formula; space group; experiment; theory; result
MgZrCu4; F-43m; -; r²SCAN; "unit-cell edge length a 7.009 angstrom; theoretical density 7.131 g/cm^3; average distance from each atom to its closest neighbor 2.615 angstrom"
Fe3Ni; P2/m; -; GGA-PBEsol; "unit-cell edge length a 2.423 angstrom; length of lattice vector b 3.972 angstrom; c-axis length 4.644 angstrom; theoretical density 8.533 g/cm^3; average distance from each atom to its closest neighbor 2.417 angstrom; conventional unit cell angle β 99.89 degrees"
PdPt3Se8; R-3; -; r²SCAN; "unit-cell edge length a 8.782 angstrom; c-axis length 10.67 angstrom; theoretical density 9.255 g/cm^3; average distance from each atom to its closest neighbor 2.550 angstrom; distance from selenium to the closest atom in its first coordination shell 2.543 angstrom; distance from Se to its farthest first-shell neighbor 2.899 angstrom"
monoclinic CuInO8W2; #15; a = 9.658, b = 11.65, c = 4.986 Å (X-ray diffraction, on the paper's own axes); GGA-PBEsol; "unit-cell edge length a 9.546 angstrom; length of lattice vector b 11.62 angstrom; c-axis length 4.967 angstrom; theoretical density 8.127 g/cm^3; average distance from each atom to its closest neighbor 1.891 angstrom; conventional unit cell angle β 91.49 degrees"
orthorhombic O2S; #41; "a = 6.07, b = 5.94, c = 6.14 Å (143 K, diffraction, on the paper's own axes); O2S (phase not stated): density 1.928 g/cm³ (82 K)"; HSE06+D3; "unit-cell edge length a 6.098 angstrom; length of lattice vector b 5.954 angstrom; c-axis length 6.277 angstrom; theoretical density 1.867 g/cm^3; average distance from each atom to its closest neighbor 1.423 angstrom; distance from sulfur to the closest atom in its first coordination shell 1.423 angstrom"
orthorhombic CuNbSb3Ta; #24; -; r²SCAN; "unit-cell edge length a 5.322 angstrom; length of lattice vector b 5.322 angstrom; c-axis length 16.76 angstrom; theoretical density 9.835 g/cm^3; average distance from each atom to its closest neighbor 2.791 angstrom"
trigonal Mo2NbS3Se3; #156; -; r2SCAN+D3(BJ); "unit-cell edge length a 3.289 angstrom; c-axis length 18.75 angstrom; theoretical density 5.842 g/cm^3; average distance from each atom to its closest neighbor 2.467 angstrom; distance from sulfur to the closest atom in its first coordination shell 2.420 angstrom; distance from S to its farthest first-shell neighbor 2.443 angstrom"
MgSnCl6; P312; -; GGA-PBEsol; "unit-cell edge length a 6.106 angstrom; c-axis length 5.660 angstrom; theoretical density 3.232 g/cm^3; average distance from each atom to its closest neighbor 2.468 angstrom"